Computed values

compound & space group & system & lab value & theory & remark & result \\
\hline
WMo3C4 & Pmn21 & (100) surface, 7.2 Å film & - & PBEsol & doubtful: the k-mesh, or the interpolation on it, may be too coarse & DOS within ~0.2 eV of E_F 0.408 states/eV per atom \\
ScZrZn2 & Fm-3m & (110) surface, 4.7 Å film & - & r2SCAN & doubtful & DOS within ~0.2 eV of E_F 1.289 states/eV per atom \\
SrZrO3 & Pnma & - & volume = 13.79 Å³/atom (diffraction) & r2SCAN & - & cell volume per atom 13.9 A^3/atom \\
tetragonal CuO (cupric oxide) & I4/m & (1 0 0) surface, thickness t = 3.4 Å & - & HSE06 & - & DOS within ~0.2 eV of E_F 0.457 states/eV per atom \\
anti-Th3P4-type Gd4Sb3 & - & - & - & r2SCAN & - & DOS within ~0.4 eV of E_F 0.401 states/eV per atom; DOS spin polarization near E_F 42.64 %; max. atomic spin moment m_s 7.058 μB \\
monoclinic CaInO2Cl & C2/m & neutral V_In defect, 30-atom supercell & - & r2SCAN & - & net spin magnetic moment per cell 3 μB; max. atomic spin moment m_s 0.831 μB \\
CoI2O6 & P21 & - & - & PBEsol & - & max. atomic spin moment m_s 2.469 μB \\
hexagonal MnAl6Si2 (10-10) & P-62m & thickness t = 17.7 Å & - & HSE06 & doubtful & electron work function 3.62 eV \\
tetragonal La2FeIn8 & P4/mmm & Ni_Fe defect, 1 of 4 replaced & - & r2SCAN+rVV10 & not the ground state; doubtful & net spin magnetic moment per cell 7.264 μB \\
Eu5Pd2 & C2/c & (001) surface, 3.8 Å film & - & PBEsol & - & surface energy per unit area 0.77 J m-2 \\
trigonal TaNbAgS4 & P3m1 & 2D slab, layer count 1 & - & r2SCAN+D3(BJ)-ATM & - & calculated band gap 0.00 eV \\
MgHg3ZnTe5 & Cm & neutral Te vacancy (site 4 of 5), 30-atom cell & - & r2SCAN & - & avg. 1NN radial relaxation around the defect (+ outward, − inward) -0.385 angstrom; maximum atomic displacement in the host lattice 0.827 angstrom \\
cubic MnAu2Ga & Fm-3m & neutral V_Ga defect, 32-atom supercell & - & r2SCAN & - & DOS within ~0.4 eV of E_F 0.350 states/eV per atom; DOS spin polarization near E_F -15.86 %; net spin magnetic moment per cell 34.56 μB; max. atomic spin moment m_s 4.360 μB \\
tetragonal Ti3Pd2 (1 1 0) & P4/mmm & thickness t = 8.0 Å & - & PBEsol & doubtful: two programs disagree under PBEsol & net spin moment 0.00 μB per atom \\
rhombohedral ordered Cd0.8Hg0.2Se (11-20) & R3m & thickness t = 6.5 Å & - & LDA & - & IP 5.81 eV \\
AgCu9 & C2/m & (010) surface, 7.2 Å film & - & r2SCAN & - & surface energy per unit area 1.61 J m-2 \\